First-principles data

Li3CuS2 (P-4m2) by r2SCAN meta-GGA => net magnetization 0.00 μB/atom
Li4BN2I (I41/amd) by r2SCAN meta-GGA => cell volume per atom 17.0 A^3/atom
Cr (Im-3m) by GGA-PBE => cell volume per atom 11.8 A^3/atom; vs experiment: volume = 11.99 Å³/atom (diffraction)
LiMnCl3 (P6322) by r2SCAN+U => largest altermagnetic band splitting 0.30 eV, average altermagnetic spin splitting 0.046 eV, energy of the lowest non-altermagnetic order relative to the lowest altermagnetic order 10.5 meV per magnetic atom
Rb2SrGe4 (R3m) by an optimally tuned hybrid (PBE-based, with a spin-orbit correction) => calculated Eg,dir − Eg,fund (OT hybrid functional) 0.16 eV
K3La3Te2S4 (R-3m) by r2SCAN meta-GGA => cell volume per atom 32.3 A^3/atom
In3SbSe3 (R3m) by HSE06 hybrid DFT => calculated band-gap energy 0.50 eV
Rb3Nb(O2)4 (I-42m) by r2SCAN meta-GGA => calculated band-gap energy 3.33 eV
NaCa2Fe2O5 (P1) by r2SCAN+U => theoretical density 4.16 g/cc
CuGaO(PO4) (C2/m) by HSE06 hybrid DFT => calculated Eg (direct) 4.34 eV
Mg3Ru (Pm-3m) by r2SCAN meta-GGA => net magnetization 0.35 μB/atom
calcium metavanadate (C2/m), no spin by r2SCAN meta-GGA => bulk elastic modulus 62 GPa; vs experiment: CaV2O6 (C2/m): bulk modulus = 49.1 GPa (powder, high-pressure synchrotron X-ray diffraction)
beta-barium fluorozirconate by r2SCAN meta-GGA => modulus of elasticity in shear 27 GPa, tensile modulus 71 GPa
CsNiCrBr6 (F-43m) by r2SCAN+U => bulk elastic modulus 36 GPa
TiNbN2 (R-3m) by a learned potential, which relaxed it where DFT didn't => equilibrium volume predicted by a machine-learned interatomic potential 9.95 A^3/atom, formation energy of the structure optimised solely with a machine-learnt potential -1.460 eV/atom, energy above hull after MLIP-only relaxation 76 meV/atom
FeSc2O4(OH) (R3m) by r2SCAN meta-GGA => formation energy per atom -2.74 eV/atom
VMo4B15 (P-6m2) by GGA-PBE => net magnetization 0.00 μB/atom
lithium cobalt dioxide (C2) by r2SCAN meta-GGA => calculated band-gap energy 0.00 eV
Ni2Al2Si (P-3m1) by r2SCAN meta-GGA => theoretical density 5.13 g/cc, cohesive energy 4.83 eV/atom, density of states at the Fermi level 0.19 per eV per atom
Ni2MnCl6 (P-31m) by r2SCAN+U => theoretical density 3.19 g/cc, ΔE vs. competing phases 8 meV/atom
CuGaBr4 (P-42c) by r2SCAN meta-GGA => ε∞ (r2SCAN) 3.89
KNbSe2 (P63/mmc) by HSE06 hybrid DFT => calculated band-gap energy 1.23 eV
Mn3Fe3Ge2P (P-62m) by r2SCAN meta-GGA => net magnetization 1.60 μB/atom
EuPSO7 (P1), U: 5, valence: 3 by r2SCAN+U, with Eu³⁺ and U = 5 eV => energy position of the topmost occupied 4f state from r²SCAN+U -3.8 eV, r2SCAN+U energy of the lowest unoccupied 4f state 1.9 eV